DFT results

Cu2 K1 Nb1 Se4 (Ama2) / GGA-PBE / largest Cu–ligand distance in the first coordination shell: 2.464 Å
Br1 Cs6 I1 O2 (P4/mmm) / HSE06@PBE / calculated E_g: 1.64 eV
K6 Mn1 O4 (P6₃mc) / GGA-PBEsol / largest on-site spin moment: 3.551 μB
PbCl2-type tin dichloride, (100) in-plane biaxial strain of +3% / rev-vdW-DF2 / harmonic mean of the directional hole effective masses: 1.291 mₑ / total energy per atom referenced to zero strain: 4.542 meV atom⁻¹ / average in-plane stress (σ_xx + σ_yy)/2 (tensile > 0): 1.057 GPa
PbBi2Se4, sheet, +1% uniaxial strain in its plane, at right angles to a shortest lattice vector / WC / total energy per atom referenced to zero strain: 0.554 meV atom⁻¹ / σ_2D (uniaxial, tensile positive): 0.801 N/m
B1 In1 N2 (P3m1) / GGA-PBEsol / lowest zone-center optical phonon frequency (negative if imaginary): 175.1 cm^-1
TiMoS4 (P-6m2), +3% biaxial strain in the (0001) plane / r2SCAN+D3(BJ) / unit-cell parameter a: 3.341 Å / cell length c: 12.01 Å / mass density: 3.894 g/cm3 / average nearest-neighbour interatomic distance: 2.441 Å / distance from titanium to the closest atom in its first coordination shell: 2.438 Å / largest Ti–ligand distance in the first coordination shell: 2.438 Å
F1 Hg2 P1 (R3m) / GGA-PBEsol / N(E) within ~0.2 eV of E_F: 0.215 states/eV per atom
ordered Nb₀.₂₅Ta₀.₇₅O₂ (C2/m) / GGA-PBEsol / volume: 11.7 A^3/atom
NbTi3Si4 (Pm) / GGA-PBE / formation enthalpy: -0.73 eV/atom
Hf1 O8 Ru1 Ti2 (P2) / GGA-PBE / formation enthalpy: -2.53 eV/atom
Ge2 Mo1 Nb1 Si6 W2 (Pm) / PET-MAD-S 1.6 (machine-learned potential) / volume: 14.0 A^3/atom
vacancy-ordered double perovskite rubidium hexabromostannate(IV), ε_biax = -2.25% in the (001) plane, all other strains zero / GGA-PBEsol (remark: doubtful) / harmonic mean of the directional hole effective masses: 0.946 mₑ
alpha-CsCl (Pm-3m), at 1 GPa / WC / calculated E_g (direct): 5.176 eV [measured: CsCl (Pm-3m) at ambient pressure: band gap 8.3 eV]
O6 Sc1 V2 Y1 (P3̄m1), alternating spin-up and spin-down (0001) planes / r²SCAN / N(E) within ~0.2 eV of E_F: 0.298 states/eV per atom / largest on-site spin moment: 1.862 μB
Hg4 S2 Se1 Te1 (Pmmm) / r²SCAN / volume: 23.7 A^3/atom
In1 N2 Y1 (C2/m), ordered C2/m structure / GGA-PBEsol (remark: doubtful) / harmonic mean of the directional hole effective masses: 0.485 mₑ
ordered HgS₀.₈Te₀.₂ (I4̄m2) / r²SCAN / formation enthalpy: -0.18 eV/atom
Bi1 K1 O6 Sn2 (Amm2) / GGA-PBE / unit-cell parameter a: 8.255 Å / unit cell dimension b: 5.812 Å / cell length c: 5.929 Å / mass density: 6.789 g/cm3 / average nearest-neighbour interatomic distance: 2.155 Å / distance from potassium to the closest atom in its first coordination shell: 2.906 Å
niobium diarsenide (Pa3̄) / SCAN (remark: doubtful: it includes the strain energy of another functional's geometry) / energy relative to the C2/m phase: 740.5 meV atom⁻¹
Ba2 O6 Sb1 Sc1 (P4/mmm) / GGA-PBE / conduction-band effective mass: 0.36 mₑ
SiSe2 (C2) / GGA-PBEsol / mass density: 3.353 g/cm3 / average nearest-neighbour interatomic distance: 2.293 Å / unit-cell parameter a: 8.706 Å / unit cell dimension b: 10.08 Å / cell length c: 8.538 Å / conventional unit cell angle β: 100.3 deg [measured: SiSe2 (phase not stated): density 3.665 g/cm³]
ferroelectric lithium metaniobate (R3c) / DFT-LDA / mass density: 4.831 g/cm3 / average nearest-neighbour interatomic distance: 1.907 Å / unit-cell parameter a: 5.070 Å / cell length c: 13.69 Å / shortest interatomic distance involving Nb: 1.883 Å [measured: density 4.628 g/cm³ (ilmenite, single crystal), a = 5.148, c = 13.863 Å (hexagonal axes)]
Al3 Cu1 Ir1 (P3m1) / PET-OMat-S (machine-learned potential) / volume: 15.6 A^3/atom